formula & space group & system & method & result & measured \\
\hline
CsKIn₂Pb₂ & P4mm & Sr-for-K substitution (Sr_K), 1-in-4 replacement & DFT (r2SCAN) & a 5.025 angstrom; c lattice constant 9.207 angstrom; average distance from the impurity site to the 8 nearest atoms 3.482 angstrom; per-atom volume change ΔV/V_0 0.573 % & - \\
Rb2OsF2Br4 & C2/m & Ta substituting for Os, 1 in 4 & DFT (r2SCAN) & a 11.99 angstrom; lattice parameter b 7.560 angstrom; c lattice constant 7.446 angstrom; average distance from the impurity site to the 2 nearest atoms 1.908 angstrom; per-atom volume change ΔV/V_0 0.783 % & - \\
In8Ga4B4As15N & Cm & - & DFT (r2SCAN) & a 13.82 angstrom; lattice parameter b 7.863 angstrom; c lattice constant 13.91 angstrom & - \\
D0a NbPt₃ & - & - & DFT (r2SCAN) & a 4.592 angstrom; lattice parameter b 5.573 angstrom; c lattice constant 4.896 angstrom; density 17.97 g cm⁻³; average nearest-neighbor distance 2.780 angstrom; Pt–neighbour distance averaged over the 12 closest atoms 2.810 angstrom & a = 4.564, b = 5.534 Å (cell quoted from ICSD 645212, on the paper's own axes) \\
InGa₅Sb₆ & P4̄m2 & Cd-for-Ga substitution (Cd_Ga) (site 3 of 3), 1-in-10 replacement & DFT (r2SCAN) & a 4.388 angstrom; c lattice constant 18.84 angstrom; average distance from the impurity site to the 4 nearest atoms 2.775 angstrom; per-atom volume change ΔV/V_0 1.285 % & - \\
Nb₂MoVS₈ & P6̄m2 & Br-for-S substitution (Br_S) (site 2 of 4), 1-in-24 replacement & r2SCAN+D3(BJ) & a 3.268 angstrom; c lattice constant 24.24 angstrom; average distance from the impurity site to the 3 nearest atoms 2.620 angstrom; per-atom volume change ΔV/V_0 0.116 % & - \\
tetragonal YC2 & I4/mmm & Se substituting for C, 1 in 16 & DFT (r2SCAN) & a 3.700 angstrom; c lattice constant 6.346 angstrom; ⟨d_NN⟩ at the dopant site 1.854 angstrom; per-atom volume change ΔV/V_0 3.942 % & - \\
LaAu₄Ga₃ & P4/mmm & - & DFT (r2SCAN) & a 4.490 angstrom; c lattice constant 7.976 angstrom & - \\